PBEsol+DMFT run on Ta2FeInO8 (Cm) finished: calculated VBM–CBM gap = 3.7 eV
r2SCAN+rVV10 run on CuCa3N2O (P4/mmm) finished: heat of formation = -1.5 eV per atom
r2SCAN+D3(BJ) run on RhSbS3 (P2_1/m) (remark: doubtful: the gap is so narrow that the bands may be crossed or inverted) finished: calculated VBM–CBM gap = 0.1 eV
AM05 run on SrRuCoO6 (P312), neutral Sr interstitial, 27-atom cell, from the pure elements (remark: doubtful: it includes the strain energy of another functional's geometry) finished: energy of formation = -3.3 eV
DFT-HSE06 run on Ti3Zr3SiAs2 (P-62m) (remark: doubtful: it includes the strain energy of another functional's geometry) finished: heat of formation = -1.1 eV per atom
DFT-r2SCAN run on MnP-type palladium monosilicide, Pt atom occupying a Pd lattice site (Pt_Pd), site fraction 1/16 finished: electronic density of states near the Fermi level (within about 0.4 eV) = 0.262 states/eV per atom
MACE-MPA-0 (machine-learned potential) run on Ti4NiAl7 (Immm), (001) surface, 12.0 Å film finished: γ_surf = 1.8 J m-2
vdW-DF run on Cu2CdSnS4 (Fmm2) finished: effective mass of electrons = 0.09 mₑ
revTPSS run on Co16Ir4Al3Ti (P-43m) (remark: doubtful: it includes the strain energy of another functional's geometry) finished: mixing energy relative to TiIrCo4 and AlIrCo4 in the F-43m structure = -0.085 meV atom⁻¹
DFT-PBEsol run on CrPd8 (I4/mmm) (remark: not the ground state) finished: electronic density of states near the Fermi level (within about 0.2 eV) = 1.619 states/eV per atom, spin polarization near EF = 39.22 %, maximum local spin moment = 2.569 μ_B
DFT (LDA) run on Mn6CN2 (P-31m), neutral N interstitial (N_i), supercell size: 27 atoms, reference: pure elements (remark: doubtful: it includes the strain energy of another functional's geometry) finished: energy of formation = -1.0 eV
rVV10 run on TiSe2O6 (R3), Bi atom occupying a Ti lattice site (Bi_Ti), site fraction 1/4 (remark: doubtful) finished: net spin magnetisation per cell = 0.452 μ_B, maximum local spin moment = 0.040 μ_B
DFT-PBEsol run on BiSrCsBr6 (P312) finished: effective mass of electrons = 1.02 mₑ
r2SCAN+SOC run on PtPd5 (C2/m), (010) surface, 4.1 Å film finished: calculated VBM–CBM gap = 0.0 eV
HSE06+D3(BJ) run on InGaS3 (Cmc21) finished: 50th-percentile optical transition energy = 6.816 eV
MACE-MPA-0 (machine-learned potential) run on gittinsite (ZrCaSi2O7) finished: heat of formation = -3.2 eV per atom
M06-SX run on Mg3Cd2HgS6 (P3m1), Ga substituting for Hg, 1 in 4 finished: calculated widest gap in the density of states around EF = 2.129 eV, calculated energy separation between the highest filled and lowest empty states = 0.000 eV
r2SCAN+SOC run on Ga2PtMgSr (Imm2) (remark: doubtful: it includes the strain energy of another functional's geometry) finished: heat of formation = -0.7 eV per atom
DFT-PBEsol run on CrCoCu2O4 (C2/m) finished: calculated widest gap in the density of states around EF = 0.686 eV, calculated energy separation between the highest filled and lowest empty states = 0.686 eV
DFT-PBEsol run on In2Au2La (I4/mmm) (remark: without LO-TO splitting) finished: ω_max(Γ) = 158 cm⁻¹
DFT-HSE06 run on CdI2-type titanium(IV) telluride finished: electronic density of states near the Fermi level (within about 0.4 eV) = 0.292 states/eV per atom
DFT (LDA) run on Al2Ga2Co3 (R-3m), (10-11) slab, thickness t = 10.2 Å (remark: doubtful: it includes the strain energy of another functional's geometry) finished: γ_surf = 2.2 J m-2
DFT-r2SCAN run on Nb3VRu4 (P4/mmm), neutral Nb vacancy (14-fold site), 32-atom cell finished: mean outward relaxation of the nearest neighbours around the defect = -0.110 Å, maximum displacement of a host atom from its unrelaxed position = 0.246 Å
DFT-PBEsol run on SnZn2Sc2 (P4/mbm), neutral Sn vacancy (V_Sn), 30-site supercell finished: electronic density of states near the Fermi level (within about 0.4 eV) = 0.629 states/eV per atom
DFT-HSE06 run on PtTeSe4, neutral Se vacancy (V_Se) (next to 1 Pt and 2 Te) in a sheet, supercell size: 36 atoms, reference: pure elements finished: energy of formation = 0.0 eV
vdW-DF2 run on GaMoO4 (I4_1md), neutral H interstitial (H_i), supercell size: 36 atoms, reference: pure elements (remark: doubtful: it includes the strain energy of another functional's geometry) finished: energy of formation = 0.4 eV
mBEEF run on GaIn3Sc2N6 (C2/m) finished: calculated widest gap in the density of states around EF = 0.749 eV, calculated energy separation between the highest filled and lowest empty states = 0.749 eV
DFT-r2SCAN run on CuPdHf4 (P4/mmm), (110) slab, thickness t = 11.2 Å finished: average distance from each atom to its closest neighbor = 2.749 Å, film thickness t from the outermost nuclear positions = 8.887 Å, shortest interatomic distance = 2.678 Å
DFT-HSE06 run on IrFe3Sc2 (R-3m), neutral Fe antisite on the Sc site (Fe_Sc), 24-site supercell finished: electronic density of states near the Fermi level (within about 0.4 eV) = 0.306 states/eV per atom, spin polarization near EF = -8.32 %, net spin magnetisation per cell = 33.44 μ_B, maximum local spin moment = 3.411 μ_B
DFT-HSE06 run on chalcopyrite AgAlS2 (I-42d) finished: calculated widest gap in the density of states around EF = 3.141 eV, calculated energy separation between the highest filled and lowest empty states = 3.141 eV; vs experiment: band gap = 3.13 eV (single crystal, room-temperature gap)
r2SCAN+D4 run on BiSbTe3 (R3m), freestanding sheet, 2L (remark: doubtful) finished: E_vac − E_CBM = 4.3 eV
DFT-HSE06 run on dipotassium ditelluride (P6_3/mmc), (11-20) slab, thickness t = 11.1 Å finished: VBM depth below vacuum = 4.1 eV